Calculated properties

According to r²SCAN, perovskite O$_3$RuY has a mass density of 6.91 g/cm³, a decomposition energy ΔE$_d$ (compound minus competing phases) of 73 meV per atom and an E$_{coh}$ of 6.23 eV per atom.

At the r²SCAN level, KO$_{12}$Sb$_5$Zn (space group #166) shows a volume of 15.6 Å3/atom.

According to r2SCAN+rVV10, PaOF3 (space group R32) has a net magnetization of 0.00 Bohr magnetons per atom.

At the mBJ level, In$_2$KNaPo$_4$ (space group #124) shows a computed TB-mBJ direct–fundamental bandgap difference ΔE$_g$ of 0.02 eV.

At the GGA-PBE level, niobium oxide (NbO) (space group #221) shows a volume of 12.7 Å3/atom. Experiment gives it a volume of 12.44 Å³/atom (diffraction).

According to r²SCAN, NiO$_6$SbSr$_2$ (space group #87) (remark: the magnetic order is undecided) has a maximum on-site magnetic moment of 1.67 μB, a magnetic polarization J of 0.00 T, an absolute DOS spin polarization at E$_F$ of 0.0 % and a min(E$_{non}$-FM) − E$_{FM}$ of -3.9 meV per magnetic atom.

According to GGA-PBE, Zr2VIr5B2 (space group P4/mbm) has a net magnetization of 0.00 Bohr magnetons per atom.

At the r²SCAN level, scandium titanium boride (ScTiB$_4$) (space group #191) shows a computed energy band gap of 0.00 eV.